Formula; Space group; System; Functional; Result; experiment
α-strontium disilicide; -; -; r²SCAN; a 6.544 Å; a = 6.535 Å (diffraction)
Al2 As3 Ga3 P2; No. 5; substitutional germanium impurity at the gallium site (GeGa) (next to 2 As and 2 P), doped with 8.33% germanium; r²SCAN; "a 12.54 Å; unit cell dimension b 5.595 Å; c lattice constant 8.840 Å; mean dopant-site bond length (CN = 4) 2.471 Å; volumetric strain based on volume per atom 0.547 %"; -
Co5Ag3; Imm2; -; GGA-PBEsol; "a 2.632 Å; unit cell dimension b 17.06 Å; c lattice constant 4.593 Å; crystallographic density Dx 9.958 g/cm³; average nearest-neighbor distance 2.501 Å; separation of the closest pair of atoms 2.429 Å"; -
Hf2N; Pnnm; -; r²SCAN; "a 5.183 Å; unit cell dimension b 5.492 Å; c lattice constant 3.229 Å; crystallographic density Dx 13.41 g/cm³; average nearest-neighbor distance 2.233 Å; separation of the closest pair of atoms 2.233 Å"; -